Formula, Symmetry, System, Functional, Remark, top zone-centre optical mode [cm^-1], experiment
hexagonal NbMoCo6, "P-6m2, hexagonal", -, PET-OMat-S (machine-learned potential), without LO-TO splitting, 282, -
trigonal ordered Cd0.5Hg0.5Te, "P3m1, trigonal", "uniaxially strained by -3% along [11-20], zero transverse strain", Stillinger-Weber (force field), without LO-TO splitting, 203, -
half-Heusler MgCuSb, "F-43m, cubic", -, AM05, doubtful: the result may have an error that comes from the set-up or the analysis; without LO-TO splitting, 227, -
tetragonal ordered InP0.5As0.5, "P-4m2, tetragonal", +1% (100) biaxial strain, PET-OMat-S (machine-learned potential), without LO-TO splitting, 277, -
trigonal InAlNSb, "P3m1, trigonal", +1% [0001] uniaxial strain, PBE, without LO-TO splitting, 639, -
orthorhombic Zr3VTi4Si8, "Pmm2, orthorhombic", -, MACE-MPA-0 (machine-learned potential), without LO-TO splitting, 372, -
rhombohedral Al7P3As2Sb2, "R3m, rhombohedral", -, GFN1-xTB (tight binding), without LO-TO splitting, 460, -
TaNbRu6, P4/mmm, -, PET-OMAD-S (machine-learned potential), without LO-TO splitting, 217, -
monoclinic In3B3P4As2, "Cm, monoclinic", -, PET-OMAD-S (machine-learned potential), without LO-TO splitting, 708, -
orthorhombic SiGe2, "Pnnm, orthorhombic", -, PET-OMAD-S (machine-learned potential), doubtful: it relaxed to a cell whose proportions differ from the given one's by over 8%; without LO-TO splitting, 319, -
anatase TiO2, -, -, PBEsol, without LO-TO splitting, 620, "highest zone-centre phonon 639 cm⁻¹ (anatase, powder, Raman)"
orthorhombic HfGe2SiO8, "Pmmm, orthorhombic", -, SevenNet-l3i5 (machine-learned potential), without LO-TO splitting, 881, -
TaNbRe2, C2/m, -, PET-OMat-S (machine-learned potential), without LO-TO splitting, 258, -
orthorhombic KBiZr2O6, "Pmm2, orthorhombic", -, MACE-MPA-0 (machine-learned potential), without LO-TO splitting, 716, -
LiAlTe2, R-3m, -, optB88-vdW, without LO-TO splitting, 335, -
cubic NaPb3, "Pm-3m, cubic", -, vdW-DF-cx, without LO-TO splitting, 142, -
monoclinic Cu2In2S3Se, "C2, monoclinic", -0.5% [010] uniaxial strain, PET-OMAD-S+D3(BJ) (machine-learned potential), without LO-TO splitting, 325, -
2H-WSe2, -, -, optB88-vdW, without LO-TO splitting, 296, highest zone-centre phonon 310 cm⁻¹ (resonant Raman scattering)
hexagonal ZnTe, "P6422, hexagonal", -, PET-MAD-S 1.6 (machine-learned potential), without LO-TO splitting, 189, "ZnTe (zinc blende, F-43m): highest zone-centre phonon 177 cm⁻¹ (single crystal, 300 K, off-resonance Raman)"
monoclinic TiPt2NiSi4, "Pm, monoclinic", -, PET-OMat-S (machine-learned potential), without LO-TO splitting, 400, -
ReSTe, P63mc, -, PBE+D3(BJ), without LO-TO splitting, 379, -
tetragonal CaSrSn2O6, "P4/mmm, tetragonal", under 4 GPa pressure, PBEsol, without LO-TO splitting, 842, -
trigonal ScAl2N3, "P3m1, trigonal", in the GaAl2N3 lattice, PBEsol, without LO-TO splitting, 847, -
La2Y2Si3, P-6m2, -, PET-OMAD-S (machine-learned potential), without LO-TO splitting, 308, -